| Compound | Space group | System | Functional | Remark | Result | expt. |
|---|---|---|---|---|---|---|
| vacancy-ordered double perovskite cesium hexabromoplatinate | - | - | PBEsol+U | - | isotropic shear modulus μ (Hill approximation) 6.51 GPa; Hill-averaged Young's modulus 16.33 GPa; elastic modulus C11 17.56 GPa; elastic modulus C12 7.85 GPa; elastic modulus C44 7.92 GPa | - |
| Chevrel-phase Mo₃S₄ | - | - | r2SCAN | - | calculated bandgap 0.00 eV | band gap = 0 eV (Mo6PbS8 type, a metal, no gap) |
| Ba₃FeSn₂O₉ | P3̄m1 | at a pressure of 10 GPa | PBEsol+SOC | doubtful: the smearing may have much effect on the result | max. atomic spin moment ms 3.182 Bohr magnetons | - |
| Ca₅Cd₄Sn | P4/mmm | cell parameters taken from Ca₅In₄Sn | PBEsol | - | calculated bandgap 0.00 eV | - |
| YRh₂B₂C | I4/mmm | at a pressure of 5 GPa | r2SCAN | - | average DOS within approximately ±0.2 eV of the Fermi level 0.315 states/eV per atom | - |
| Fe₂Co₃Sn | P3̄m1 | - | PBEsol+DMFT | - | calculated bandgap 0.00 eV | - |
| IrCo₂Ni | I4/mmm | - | OFR2 | - | calculated bandgap 0.00 eV | - |
| C₁₀H₈Br₂Fe | P2₁ | at a pressure of 1 GPa | SCAN+rVV10 | - | average volume per atom 10.5 Å^3/atom | C10H8Br2Fe (P21) at ambient pressure: volume = 11.53 Å³/atom (100 K, diffraction) |